formula & symmetry & system & method & remark & result & expt. \\
\hline
hafnium nitride & P6$_{3}$mc & - & DFT-LDA & - & bulk elastic modulus 209 GPa & HfN (rock salt, Fm-3m): bulk modulus 306 GPa (from single-crystal elastic constants) \\
GaB$_{4}$P$_{5}$ & Cm & biaxially strained by +1.2% in the (001) plane & LAK & - & electron effective mass m* 0.32 mₑ & - \\
TiNbAl$_{2}$ & Cmmm & - & MACE-MPA-0 (machine-learned potential) & - & lowest Γ-point phonon frequency excluding acoustic modes (imaginary reported as negative) 118.8 cm^-1 & - \\
rock-salt CsCl & Fm-3m & - & rSCAN & - & electron effective mass m* 0.42 mₑ & - \\
Fe$_{2}$SbBr & R$\bar{3}$m & - & r²SCAN & - & magnetic moment 1.47 μB/atom & - \\
TiW2Ta2 & Cm & -1.2% uniaxial strain along [001] & GGA-PBE & - & a 13.41 angstrom; b-axis length 4.584 angstrom; cell parameter along the c axis 2.779 angstrom; calculated density 15.24 g/cc; average nearest-neighbor distance ⟨d$_{NN}$⟩ 2.767 angstrom; distance from tungsten to the closest atom in its first coordination shell 2.759 angstrom & - \\
Li$_{3}$Pd & I4/mmm & - & GGA-PBEsol & - & atomic volume 14.2 Å³/atom & Li3Pd (Fm-3m): volume 14.80 Å³/atom (diffraction) \\
ordered ZnS$_{0.5}$Se$_{0.5}$ & P3m1 & - & PET-OMat-S (machine-learned potential) & - & atomic volume 21.9 Å³/atom & - \\
lanthanum tristannide & Pm$\bar{3}$m & in the unit cell of LaPb$_{3}$ & r²SCAN & doubtful & density of states within about 0.2 eV of the Fermi energy 0.573 states/eV per atom; average Fermi velocity 6.049 10⁵ m/s & - \\
hexagonal-diamond germanium & - & [11$\bar{2}$0]–[0001] shear strain: +2.4% & PET-MAD-S 1.6 (machine-learned potential) & without LO-TO splitting & highest Γ-point phonon frequency 290 cm^-1 & unstrained Ge (4-layer polytype, P63/mmc): highest zone-centre phonon 299 cm⁻¹ (powder, Raman) \\
paraelectric LiNbO3 & R-3c & - & vdW-DF-C09 & - & atomic volume 10.7 Å³/atom & volume 10.29 Å³/atom (diffraction) \\
lanthanum silver oxysulfide & P3m1 & +1.2% uniaxial deformation along [1$\bar{1}$00] & r²SCAN & - & calculated band-gap energy 0.28 eV & - \\
Na$_{9}$Ga$_{4}$ & Cmcm & P = 1 GPa & r²SCAN & - & calculated band-gap energy 0.00 eV & - \\
RbBaI3 & Pnma & on the lattice of RbPbI3 & GGA-PBE & - & electron effective mass m* 0.75 mₑ & - \\
ordered Ga$_{0.75}$Al$_{0.25}$N & P3m1 & - & PBE0@PBE & - & calculated band-gap energy 4.32 eV & Ga0.75Al0.25N (alloy, P63mc): band gap 3.95 eV (film, 106 nm, 300 K, spectroscopic ellipsometry) \\
ordered AlSe$_{0.75}$S$_{0.25}$ & P3m1 & - & PBE+D3(BJ) & - & calculated band-gap energy 1.23 eV & - \\
PbSi$_{3}$C$_{4}$ & P3m1 & +1.5% uniaxial deformation along [11$\bar{2}$0] & GW (G₀W₀@PBEsol) & - & calculated band-gap energy 0.83 eV & - \\
orthorhombic Ag2SO4 & Fddd & - & r²SCAN & - & electron effective mass m* 0.47 mₑ & - \\
tetragonal barium titanate & - & +1% uniaxial deformation along [001] & GGA-PBEsol & without LO-TO splitting & highest Γ-point phonon frequency 535 cm^-1 & unstrained BaTiO3 (P4mm): highest zone-centre phonon 515 cm⁻¹ (single crystal, Raman) \\
HfFe$_{6}$Ga$_{6}$ & Immm & +3% (001) biaxial strain, out-of-plane dimension fixed & LAK & - & density of states within about 0.4 eV of the Fermi energy 0.379 states/eV per atom; degree of spin polarisation around E$_{F}$ -0.84 %; largest atomic spin magnetic moment 2.626 μB & - \\
ordered Ge$_{0.75}$Si$_{0.25}$O$_{2}$ & C2/m & -2.4% uniaxial deformation along [001] & GW (G₀W₀@PBE) & - & calculated minimum direct band gap 4.831 eV & - \\
BiSbSeTe$_{2}$ & - & sheet & HSE & - & calculated minimum direct band gap 1.496 eV & - \\
rock salt zirconium nitride & Fm$\bar{3}$m & - & vdW-DF & - & density of states within about 0.2 eV of the Fermi energy 0.352 states/eV per atom; average Fermi velocity 9.792 10⁵ m/s & - \\
yttrium niobate & I$\bar{4}$m2 & - & GGA-PBE & doubtful & electron effective mass m* 0.48 mₑ & - \\